Within DFT (PBE), La2PtI2 (P-3m1) is found to have a volumetric mass density of 6.21 g/cm^3, an E_coh of 4.68 eV per atom and a total density of states (TDOS) at EF of 0.24 per eV per atom. CsEuI3 (Pnma) was studied in r2SCAN+rVV10, where its magnetization M equals 1.40 Bohr magnetons per atom. Within DFT (r2SCAN), LiMnSb (F-43m) is found to have a volume of 22.4 Å3/atom. Within DFT (r2SCAN), K2HgPb (Cmcm) is found to have a volumetric mass density of 5.23 g/cm^3, a decomposition energy ΔEd (compound minus competing phases) of 7 meV atom⁻¹ and an E_coh of 1.55 eV per atom. Within diffusion Monte Carlo on cohesion (with LDA's fixed nodes, against r2SCAN+rVV10), alpha-calcium difluoride is found to have a DMC correction to the cohesive energy of -0.19 eV per atom. Mg2IrH5 (P4/nmm) was studied in DFT (r2SCAN), where its magnetization M equals 0.00 Bohr magnetons per atom. Within DFT (PBE), BaMnFe2O6 (C2/m) is found to have a volume of 14.3 Å3/atom. Ni2CoF6 (P4_2/mnm) was studied in r2SCAN+U, where its magnetization M equals 0.00 Bohr magnetons per atom. CrNb3S6 (P6_322) was studied in DFT (PBE), where its volume equals 17.6 Å3/atom. Within DFT (r2SCAN), Fe4Co3Rh (R-3m) is found to have a magnetization M of 2.36 Bohr magnetons per atom. ZrICl2 (Pmmn) was studied in hybrid DFT (HSE06), where its calculated minimum vertical gap between the valence and conduction bands equals 1.17 eV. Ho2SbTe (P-6m2) was studied in DFT (r2SCAN) (remark: 4f levels left out), where its calculated band gap equals 0.00 eV. Within DFT (r2SCAN), WReO4 (P21) is found to have a largest local moment of 0.36 Bohr magnetons, a magnetisation μ0M of 0.00 T, a Fermi-level spin polarization magnitude of 0.0 % and a min(E_non-FM) − EFM of -24.3 meV per magnetic atom. Within DFT (r2SCAN), La2NiH6 (P3m1) is found to have a volumetric mass density of 5.00 g/cm^3 and an E_coh of 3.51 eV per atom. Within r2SCAN+rVV10, GdIrZn3Ga (Cmcm) is found to have a volumetric mass density of 9.73 g/cm^3, a decomposition energy ΔEd (compound minus competing phases) of 156 meV atom⁻¹, an E_coh of 3.70 eV per atom and a total density of states (TDOS) at EF of 0.59 per eV per atom. Rb4ZnFe2GeS8 (P2) was studied in DFT (r2SCAN), where its largest local moment equals 3.35 Bohr magnetons, its magnetisation μ0M equals 0.00 T and its min(E_non-FM) − EFM equals -541 meV per magnetic atom. rock-salt HgSe (Fm-3m) was studied in DFT (r2SCAN), where its magnetization M equals 0.00 Bohr magnetons per atom. Within DFT (r2SCAN), Co4Be3B (Im-3m) is found to have a volume of 8.1 Å3/atom. LaAgOTe (P4/nmm) was studied in DD-r2SCANH with spin-orbit coupling, where its calculated band gap equals 2.51 eV. Pd3PtPb2Bi2 (Cm) was studied in DFT (r2SCAN), where its volume equals 21.2 Å3/atom. Hg2MnF6 (I4/m) was studied in r2SCAN+U, where its magnetization M equals 0.00 Bohr magnetons per atom. PbF2 (lead difluoride) (P-62c) was studied in DFT (PBEsol), where its volume equals 15.8 Å3/atom. When PbF2 (Fm-3m) is measured, the volume is 18.02 Å³/atom (diffraction). LuAlF6 (R-3) was studied in DFT (r2SCAN), where its volumetric mass density equals 4.62 g/cm^3, its decomposition energy ΔEd (compound minus competing phases) equals 29 meV atom⁻¹ and its E_coh equals 5.75 eV per atom. Li2TiO3 (C2/m) was studied in DFT (r2SCAN), where its dimensionless Fröhlich parameter α (electrons) equals 3.23, its Fröhlich polaron binding energy for electrons equals 302.4 meV, its ε∞ (polaron model input) equals 4.38, its zero-frequency permittivity ε(0) used in polaron modelling equals 29.8 and its mode-averaged longitudinal polar-optical phonon energy equals 90 meV.